DFT results

Task: estimate the r2SCAN meta-GGA result for VTi2W3 in P4/mmm.
Answer: V/N 15.4 Å3/atom

Task: estimate the DFT (PBEsol) result for V2W2C3 in Imm2.
Answer: bulk modulus K 315 GPa

Q: What does SevenNet-0 (machine-learned potential) give for monoclinic Cd2PbSe4Zn in Pm, #6 ((001) biaxial strain, ε = -2.4%) (remark: without LO-TO splitting)?
A: The ω_max(Γ) is 185 cm-1.

Q: What does DFT (PBEsol) give for rhombohedral Ir3P4RhS4 in R3, #146?
A: The bulk modulus K is 206 GPa.

Q: What does r2SCAN meta-GGA give for Ta2AlC MAX phase in P63/mmc (-3% biaxial strain in the (11-20) plane, other dimensions held) (remark: without LO-TO splitting)?
A: The ω_max(Γ) is 724 cm-1.

Task: estimate the DFT-LDA result for tetragonal Hg2Mg2Se3Te in P-4m2, #115 ((100) plane strained biaxially by +1.6%, remaining dimensions unchanged) (remark: doubtful: the gap is so narrow that the bands may be crossed or inverted).
Answer: theoretical lowest direct bandgap 0.061 eV

Q: What does r2SCAN meta-GGA give for orthorhombic BaCaCdTe3 in Cmcm, #63?
A: The average electron effective mass is 0.42 m_0.

Task: estimate the r2SCAN+D3(BJ) result for monoclinic BrClF4K6 in C2/m, #12 (remark: doubtful).
Answer: hole eff. mass (directional harmonic avg.) 1.694 m_0

Task: estimate the DFT (PBEsol) result for tetragonal CdS4Zn3 in P-4m2, #115.
Answer: V/N 20.5 Å3/atom

Q: What does PET-OMat-S (machine-learned potential) give for rhombohedral Mg2Pb3 in R-3m, #166?
A: The C44 is 5.06 GPa, the Poisson's ratio (Hill) is 0.405, the polycrystalline longitudinal sound velocity is 2.458 km/s, the transverse elastic wave velocity in the polycrystal is 0.981 km/s and the Debye temperature from elastic constants is 108.7 K.

Task: estimate the HISS result for rhombohedral Cl6Na2Ru in R-3, #148.
Answer: maximum atom-resolved spin moment 1.694 Bohr magnetons

Task: estimate the SCAN result for orthorhombic GaLaSnY in Amm2, #38.
Answer: formation energy per atom -0.83 eV per atom

Task: estimate the HSE06 hybrid DFT result for tetragonal Ge2LaMnPd in I-4m2, #119.
Answer: lowest zone-center optical phonon frequency (negative if imaginary) 81.79 cm-1

Q: What does DFT (PBEsol) give for cubic rhodium (Rh) in Fm-3m, #225?
A: The V/N is 13.5 Å3/atom.
In the lab, Rh (Fm-3m) shows a volume of 13.75 Å³/atom (diffraction).

Q: What does DFT (PBEsol) give for Mg2Hg2SSe3 in P3m1?
A: The hole eff. mass (directional harmonic avg.) is 0.188 m_0.

Task: estimate the r2SCAN+rVV10 result for D0a NbNi3.
Answer: DOS within ~0.2 eV of EF 0.622 states/eV per atom

Q: What does DFT (PBEsol) give for Na2SrPbI6 in R3?
A: The Debye temperature from elastic constants is 102.8 K.

Q: What does PET-MAD-S 1.6 (machine-learned potential) give for orthorhombic CGe2PbSi2 in Imm2, #44 (lattice fixed to that of SnSi2CGe2)?
A: The lowest zone-center optical phonon frequency (negative if imaginary) is 58.99 cm-1.

Q: What does SOGGA give for β-lithium aluminide in Fd-3m, #227?
A: The V/N is 15.7 Å3/atom.

Task: estimate the r2SCAN meta-GGA result for tetragonal Pd2V3 in I4/mmm, #139.
Answer: DOS within ~0.4 eV of EF 0.852 states/eV per atom and maximum zone-centre vibrational frequency of the computational cell 329.2 cm-1

Q: What does DD-r2SCANH give for monoclinic niobium oxide dibromide (NbOBr2) in C2, #5?
A: The theoretical E_gap is 2.31 eV.

Q: What does HSE06 hybrid DFT give for rhombohedral MoPd4 in R-3m, #166 (lattice fixed to that of Ta4Mo)?
A: The DOS within ~0.2 eV of EF is 0.551 states/eV per atom.

Q: What does MACE-MPA-0 (machine-learned potential) give for Ta2W2Nb in I4mm?
A: The V/N is 17.3 Å3/atom.

Q: What does r2SCAN meta-GGA give for InB5P6 in R3?
A: The lowest zone-center optical phonon frequency (negative if imaginary) is 132.0 cm-1.